Calculations on MgZnO2 (P3m1) (-0.8% uniaxial strain along [0001]) with PBE yield a mean transverse strain of 0.248 %.
With r2SCAN+D3(BJ)-ATM, we obtain for ZrTi3O8 (Cm) (remark: doubtful) a hole mass (harmonic mean over directions) of 4.438 m_e.
Calculations on monoclinic FeAu$_{2}$ScO$_{4}$ (#12) ((001) biaxial strain, ε = +1%) with PBE yield a net moment of 0.00 μB per atom.
With LDA, we obtain for tetragonal platinum(II) sulfide (#131) ((100) biaxial strain, ε = +3%) a volume of 18.4 Å³ per atom. In experiments on unstrained PtS (P42/mmc), the volume is 18.36 Å³/atom (diffraction).
Calculations on orthorhombic AlGaZnO$_{4}$ (#74) ((001) biaxial strain, ε = +1.2%) with PBEsol yield an energy relative to the unstrained cell of 2.061 meV/atom and a mean in-plane stress, positive in tension of 2.932 GPa.
Calculations on trigonal W$_{3}$TaS$_{7}$Se (#156) ((0001) biaxial strain, ε = -1.5%) with PBE+D3(BJ) yield a strain normal to the (0001) plane of 0.447 %.
With PBEsol, we obtain for rock salt chromium nitride (#225) (remark: not the ground state) a density of states within about 0.2 eV of the Fermi level of 1.198 states/eV per atom, a mean Fermi velocity of 2.441 10⁵ m/s, a spin polarisation near the Fermi level of 58.99 %, a shear modulus (Hill average) of 94.68 GPa, a Young's modulus (Hill average) of 244.0 GPa and an elastic constant C11 of 417.8 GPa. Measurements on CrN (Fm-3m) find a Young's modulus of 400 GPa (298 K). Measurements on CrN (Fm-3m) find a C11 of 540 GPa (film, X-ray diffraction strain analysis of a polycrystalline coating).
Calculations on trigonal Zn$_{2}$CdMg$_{3}$Se$_{6}$ (#156) with PET-OMat-S (machine-learned potential) yield a lowest optical phonon at the zone centre (negative if imaginary) of 25.45 cm⁻¹.
With PBEsol, we obtain for In3GaP4 (R3m) a lattice constant a of 4.079 Å, a lattice constant c of 40.08 Å, a density of 4.643 g/cm³ and a mean distance to the nearest neighbour of 2.470 Å.
Calculations on orthorhombic Al$_{4}$Zn (#68) with vdW-DF yield a volume of 19.1 Å³ per atom.
With PET-OMAD-S (machine-learned potential), we obtain for FeB-type TiSi (Pnma) (-1.2% biaxial strain in the (100) plane) a volume of 14.3 Å³ per atom.
Calculations on AlGaAs2 (Pmc21) with GFN1-xTB (tight binding) yield an energy relative to the Cm order of -1.663 meV/atom.
Calculations on orthorhombic GaInHgSe$_{4}$ (#39) (at a pressure of 2 GPa) with LDA yield a volume of 24.8 Å³ per atom.
Calculations on rhombohedral AlB$_{3}$N$_{4}$ (#160) with PBE yield a volume of 7.1 Å³ per atom.
With LDA, we obtain for GeSi2C2Sn (Imm2) (at 3 GPa) a volume of 14.5 Å³ per atom.
With PW91, we obtain for hexagonal AlTa$_{6}$SiC$_{4}$ (#187) (remark: doubtful: it includes the strain energy of another functional's geometry) an energy of formation of -0.60 eV per atom.
Calculations on cubic lutetium pyrosilicate (#227) with PBEsol yield a theoretical smallest direct gap of 5.197 eV. In experiments on Lu2Si2O7 (C2/m), the optical gap is 7.15 eV (10 K, exciton peak in synchrotron VUV luminescence excitation).
Calculations on Sr2Pb2O3S (Fmm2) (-0.8% biaxial strain in the (001) plane) with r2SCAN+rVV10 yield a theoretical band gap of 0.96 eV.
Calculations on a two-dimensional structure of ordered ZrSe$_{1.5}$S$_{0.5}$ (ε$_{biax}$ = +3% in plane) with PBEsol (remark: doubtful) yield an electron affinity of 5.20 eV.
With PBEsol, we obtain for monoclinic Sn$_{2}$In$_{2}$Cu (#15) ((100) biaxial strain, ε = +1%) a longest distance from Sn to its first shell of neighbours of 2.726 Å and a strain normal to the (100) plane of -0.727 %.
Calculations on orthorhombic AlPtCoTi (#47) with PBEsol yield a volume of 13.6 Å³ per atom.
With PBE+D3(BJ), we obtain for monoclinic Al$_{3}$B$_{5}$N$_{4}$P$_{4}$ (#8) (-4.5% axial strain in the [100] direction) a volume of 11.3 Å³ per atom.
With HSE06@PBE, we obtain for monoclinic ordered Mg$_{0.125}$Cd$_{0.5}$Zn$_{0.375}$O (#6) (+2.4% axial strain in the [001] direction) a theoretical smallest direct gap of 1.762 eV.
With PBE, we obtain for rhombohedral MnCr$_{3}$Si$_{4}$ (#146) ((0001) biaxial strain, ε = +1.6%) a density of states within about 0.2 eV of the Fermi level of 0.824 states/eV per atom, a spin polarisation near the Fermi level of 9.19 % and a largest spin moment on one atom of 1.169 μB.
Calculations on triclinic chromium(II) bromide (#2) ((001) biaxial strain, ε = +1%) with vdW-DF-cx+U yield a largest spin moment on one atom of 3.755 μB.
Calculations on cubic lanthanum arsenide (#216) with HSE06 yield a theoretical band gap of 2.03 eV.
Calculations on monoclinic ordered ZnGa$_{0.5}$Al$_{1.5}$O$_{4}$ (#8) with MACE-MPA-0 (machine-learned potential) yield an energy of formation of -2.41 eV per atom.
With r2SCAN, we obtain for rhombohedral B$_{4}$Ge (#166) an energy of formation of 0.33 eV per atom.
With PBE, we obtain for LiYTe2 (R3m) a volume of 37.5 Å³ per atom.
Calculations on a two-dimensional structure of copper(I) iodide with rSCAN yield an electron affinity of 2.38 eV.
Calculations on YInAs4Al2N8 (Cm) with RPBE yield a theoretical band gap of 0.00 eV.
With optB88-vdW, we obtain for rhombohedral ordered Si$_{0.5}$Ge$_{0.5}$ (#160) a theoretical band gap of 0.53 eV. In experiments on Si0.5Ge0.5 (alloy, amorphous), the optical gap is 1.45 eV (film, hydrogenated a-Si,Ge:H, about 50 at.% Ge, glow discharge, Tauc plot).